First-principles data

According to HSE06@PBE, SiO2 [P6222, no. 180] (+0.8% biaxial strain in the (11-20) plane) has a calculated minimum direct band gap of 7.510 eV. In experiments on unstrained SiO2 (P42/mnm), the optical gap is 8.75 eV (single crystal, 290 K, optical absorption threshold).
According to HSE06 hybrid DFT, AlGa2ScN4 [P3m1, no. 156] (at 4 GPa) has a calculated minimum direct band gap of 3.726 eV.
At the RPBE level, TiZr2HfO8 [I-4, no. 82] (+1.5% biaxial strain in the (110) plane) shows a calculated minimum direct band gap of 3.454 eV.
According to GW (G0W0 from PBE), MoWS4 [Pm, no. 6] (+1% biaxial strain in the (001) plane, other dimensions held) has a calculated minimum direct band gap of 2.086 eV. When unstrained Mo0.5W0.5S2 (alloy, 2H, P63/mmc) is measured, the smallest direct gap is 1.94 eV (80 K, reflectance spectroscopy).
According to DFT (PBE), LiInHf2O6 [Pmm2] has a calculated minimum direct band gap of 2.373 eV.
According to rev-vdW-DF2, GeF2 [P212121, no. 19] (+4.5% uniaxial strain along [001]) has a calculated minimum direct band gap of 4.369 eV.
According to HSE06@PBE, thortveitite-type Mg2As2O7 [C2/m, no. 12] (+1% uniaxial strain along [100]) has a calculated minimum direct band gap of 4.918 eV.
According to DFT (PBEsol), Zn3CdS4 [P3m1, no. 156] has a calculated minimum direct band gap of 1.533 eV. Experimentally, Cd0.25Zn0.75S (alloy, P63mc) has a band gap of 3.2 eV (film, optical absorption).